Formula & Symmetry & Case & Theory & Result & experimental value \\
\hline
beta-Sn & I41/amd & +3% biaxial strain in the (001) plane, other dimensions held & PBE & DOS within ~0.2 eV of EF 0.546 states/eV per atom; mean magnitude of the group velocity on the Fermi surface 11.90 10⁵ m/s; strain-induced change in total energy 16.13 meV per atom; average in-plane stress (σxx + σyy)/2 (tensile > 0) 2.852 GPa & - \\
orthorhombic Ga5N2Sb3 & Imm2, no. 44 & at a pressure of 3 GPa & PBEsol & mean atomic volume 17.9 Å3/atom & - \\
TaNbO5 & Pm & - & GW (G0W0@PBE) & calculated E_gap 2.99 eV & - \\
tetragonal InBP2 & P-4m2, no. 115 & - & LDA & elastic stiffness coefficient c33 199.7 GPa; elastic stiffness coefficient c44 53.43 GPa; ν_VRH 0.293; theoretical Vickers hardness (Hv, empirical model) 7.570 GPa; polycrystalline P-wave velocity 6.162 km s⁻¹; isotropic aggregate VS 3.332 km s⁻¹ & - \\
rhombohedral ScCdInO4 & R3m, no. 160 & - & r²SCAN & formation energy -2.31 eV atom⁻¹ & - \\
orthorhombic HfTaSi & Pnma, no. 62 & - & MACE-MPA-0 (machine-learned potential) & mean atomic volume 17.4 Å3/atom & - \\
rock-salt lithium chloride & Fm-3m, no. 225 & at a pressure of 1.5 GPa & PBE0 & calculated E_gap 8.81 eV & LiCl (Fm-3m) at ambient pressure: band gap = 9.4 eV \\
rhombohedral ordered CdS0.4Se0.2Te0.4 & R3m, no. 160 & - & Stillinger-Weber (force field) & mean atomic volume 28.8 Å3/atom & - \\
Co3GeSnS2 & R-3m & no spin & PBEsol & mean atomic volume 14.0 Å3/atom & - \\
tetragonal KNaMgF4 & I4mm, no. 107 & - & HSE06@PBE & calculated smallest valence-to-conduction band gap at the same k-point 8.537 eV & - \\
monoclinic CrFeB8 & P2/m, no. 10 & +3% [100] uniaxial strain & PBE & DOS within ~0.2 eV of EF 0.246 states/eV per atom & - \\
monoclinic ordered CdS0.5Se0.25Te0.25 & Cm, no. 8 & -1% (001) biaxial strain & r²SCAN & average electron effective mass 0.12 m0 & - \\